Computed values

Compound; Symmetry; System; measured; Functional; Remark; Result
CaRh2Si2; I4/mmm, #139; (100)-oriented surface, 8.1 Å thick film; -; r2SCAN+SOC; -; electron work function 4.16 eV
cadmium fluoride; P42/mnm, #136; (110)-oriented surface, 10.8 Å thick film; -; DFT (r2SCAN); -; surface energy 0.53 J/m^2
zincblende silicon carbide; -; Mn_Si, 1 of 16 replaced; -; DFT (r2SCAN); -; energy of substitution 2.92 eV
SrY3Co; R-3m, #166; Zn_Co, 1 of 7 replaced; -; hybrid DFT (HSE06); -; density of states within about 0.4 eV of the Fermi energy 1.018 states/eV per atom
Au4Ag5In; C2/m, #12; -; -; WC; doubtful: it includes the strain energy of another functional's geometry; E_form -0.08 eV atom⁻¹
Ge2Bi2Se5; P-3m1; -; -; rSCAN; -; effective mass of electrons 0.17 m_e
ordered HfTe0.5Se3.5; Pm, #6; -; -; DFT (r2SCAN); -; "isotropic aggregate VS 2.175 km s⁻¹; θD from elastic constants 242.0 K"
rhombohedral chromium(III) chloride; -; -; saturation moment per atom 0.72 μB (in a saturating field, magnetometry); rev-vdW-DF2+SOC; -; net magnetic moment μ 0.75 μB per atom
VTe2H; R3m, #160; neutral v_V, cell size N_atoms = 28; -; TM; doubtful: the moment doesn't fit the electron count, so bands are partly filled on this k-mesh; "total spin moment per cell 1.807 μB; highest spin magnetic moment among all atomic sites 0.260 μB"
Fe2PtPdNi2; P4/mmm, #123; (101)-oriented surface, 10.2 Å thick film; -; DFT (r2SCAN); -; electron work function 4.51 eV
YScTe4; C2/c, #15; -; -; PET-MAD-S 1.6 (machine-learned potential); -; "shear modulus (VRH average) 17.62 GPa; Young's modulus (Voigt–Reuss–Hill average) 45.53 GPa; maximum phonon frequency at Γ (simulation cell) 220.3 cm^-1; ΔE_mix vs. Immm ScTe2 and Immm YTe2 -16.76 meV per atom; νH 0.292; isotropic aggregate VP 3.276 km s⁻¹"
AgIn3; P-6m2, #187; (11-20)-oriented surface, 4.8 Å thick film; -; DFT-PBEsol; -; electron work function 4.18 eV
Ca4LaB3O10; Cm; Cl substituting for O (site 2 of 6), 1 in 20; -; DFT-PBEsol; -; energy of substitution 4.99 eV
TiMn2Pt3; Cmmm, #65; (010)-oriented surface, 5.9 Å thick film; -; DFT (LDA); not the ground state; net magnetic moment μ 1.27 μB per atom
LaPt4Al3; C2/m; -; -; rSCAN; -; calculated band gap Eg 0.00 eV
YTi2Ga2; I4/mmm, #139; -; -; SCAN+rVV10; -; "density of states within about 0.2 eV of the Fermi energy 0.705 states/eV per atom; degree of spin polarisation around EF 11.61 %; highest spin magnetic moment among all atomic sites 0.842 μB"